Simulation summary

HSE06 predicts that Ba₂SrAsN (space group Cmcm) has an E_f of -0.86 eV atom⁻¹.
r²SCAN+rVV10 predicts that Cs₂NbO₃F (space group Amm2) has an E_f of -2.76 eV atom⁻¹.
r²SCAN+rVV10 gives Li2CN2 (space group I4/mmm) an E_f of -0.78 eV atom⁻¹.
r²SCAN+U gives Li₂CoO₂F (space group P3̄m1) an E_f of -2.19 eV atom⁻¹.
r2SCAN predicts that tetragonal SrCuO₂ has an E_f of -1.93 eV atom⁻¹.
Measurements on YOCl (P4/nmm) find a formation enthalpy of -3.472 eV/atom (powder, 298 K, solution calorimetry in 4 N HCl). HSE06 gives tetragonal YOCl (space group P4/nmm) an E_f of -3.25 eV atom⁻¹.
r²SCAN+rVV10 predicts that KAg₂PS₄ (space group I4̄2m) has an E_f of -0.59 eV atom⁻¹.
r2SCAN gives Li₂TlBi₃F₁₆ (space group P2) an E_f of -2.43 eV atom⁻¹.
r²SCAN+rVV10 predicts that RbSnAs (space group P6₃mc) has an E_f of -0.46 eV atom⁻¹.
r2SCAN predicts that ZnBr₂O₄ (space group I4̄2d) has an E_f of -0.17 eV atom⁻¹.
r2SCAN gives Y₂Ag₂In (space group I4/mmm) an E_f of -0.43 eV atom⁻¹.
PBEsol gives LiMoAlSi (space group P4/nmm) an E_f of -0.24 eV atom⁻¹.
r2SCAN gives Zr2PTe2 (space group R-3m) an E_f of -1.28 eV atom⁻¹.
r2SCAN predicts that YCuSi (space group I4₁md) has an E_f of -0.70 eV atom⁻¹.
r²SCAN+rVV10 gives Cs₂GeI₂Br₂ (space group Fmm2) an E_f of -1.34 eV atom⁻¹.
r2SCAN gives Fe2Se3 (space group Imm2) an E_f of -0.31 eV atom⁻¹.
r²SCAN+rVV10 gives Li₂Tl₂SiSe₄ (space group Ibam) an E_f of -0.85 eV atom⁻¹.
r²SCAN+rVV10 gives CuBe₂AlTe₄ (space group I4̄) an E_f of -0.42 eV atom⁻¹.
PBE gives Cu₂ZrGa (space group Fm3̄m) an E_f of -0.30 eV atom⁻¹.
PBEsol predicts that SrCu₂Zn (space group R3̄m) has an E_f of -0.13 eV atom⁻¹.
r2SCAN predicts that La₃B₂N₃ (space group Cm) has an E_f of -1.26 eV atom⁻¹.
r²SCAN+rVV10 predicts that CrVO4-type thallium(III) phosphate has an E_f of -1.81 eV atom⁻¹.
r2SCAN gives Li₂IrGe (space group F4̄3m) an E_f of -0.46 eV atom⁻¹.
r2SCAN predicts that CaAg₃(CN)₅ (space group Pm) has an E_f of 0.17 eV atom⁻¹.